ordered Sn0.6Si0.4 in No. 44 (uniaxially strained by +1% along [010]) was studied in r2SCAN, where its average DOS within approximately ±0.2 eV of the Fermi level equals 0.037 states/eV per atom, its strain energy per atom equals 0.851 meV atom⁻¹ and its longitudinal stress in uniaxial tension (+) or compression (−) equals 0.949 GPa.

Within r2SCAN, CaPb2SnTe4 in No. 123 is found to have a CBM effective mass of 0.17 mₑ.

Within PBEsol, half-Heusler ZrRuTe is found to have an atomic volume of 20.4 Å^3/atom.

PdPt2Bi2 in No. 166 was studied in PBEsol, where its frequency of the lowest Γ-point optical mode (negative values denote imaginary frequencies) equals 80.41 cm-1.

Within AM05, MnCo2Ge in Fm-3m is found to have a magnetic moment of 1.25 μ_B/atom. Experiment gives MnCo2Ge (Fm-3m) a saturation moment per atom of 1.27 μB (magnetisation measurement).

Within r²SCAN+D3(BJ)-ATM, SrCdSn2P4 in I-4 is found to have an enthalpy of formation of -0.32 eV per atom.

Within HSE06, K2AgOBr in No. 123 is found to have a theoretical min. direct gap of 3.924 eV.

Cd2HgSeTe2 in No. 8 (shear strain of +3.38% between the [001] and [010] directions) was studied in HSE06, where its theoretical min. direct gap equals 0.808 eV, its strain energy per atom equals 2.607 meV atom⁻¹ and its shearing stress equals 0.745 GPa.

Within r²SCAN+SOC, CaCu4As2 in No. 166 is found to have an enthalpy of formation of -0.41 eV per atom.

Within PBEsol, Al3PAs2 in No. 119 (biaxially strained by +1.6% in the (110) plane, cell otherwise fixed) is found to have a frequency of the lowest Γ-point optical mode (negative values denote imaginary frequencies) of 91.07 cm-1.

ordered Ga0.4Al0.6N in No. 139 was studied in r2SCAN (remark: doubtful: the result may have an error that comes from the set-up or the analysis), where its frequency of the lowest Γ-point optical mode (negative values denote imaginary frequencies) equals 126.1 cm-1.

Fe8Co2SnSi in I4/mmm was studied in r2SCAN, where its frequency of the lowest Γ-point optical mode (negative values denote imaginary frequencies) equals 107.2 cm-1.

Ag2HgCl2Br2 in No. 5 (shear strain of +3.38% between the [001] and [010] directions) was studied in HSE06, where its theoretical Eg equals 2.55 eV.

L12 Fe3Pt in No. 221 (+1.2% (110) biaxial strain) was studied in r²SCAN+rVV10, where its average DOS within approximately ±0.2 eV of the Fermi level equals 0.753 states/eV per atom, its ⟨vF⟩ equals 3.525 10⁵ m/s, its degree of spin polarisation around EF equals -71.53 %, its highest spin magnetic moment among all atomic sites equals 3.085 Bohr magnetons, its strain energy per atom equals -3.842 meV atom⁻¹ and its mean in-plane stress (negative in compression) equals -1.225 GPa. In experiments on unstrained Fe3Pt (Pm-3m), the ordered moment is 2.7 μB (for Fe).

ZrSn2S4Se2 in No. 8 was studied in GLLB-SC, where its hole effective mass mh* harmonically averaged over directions equals 0.477 mₑ.

Within HSE06, Mg4AuTl in No. 97 is found to have an atomic volume of 22.5 Å^3/atom.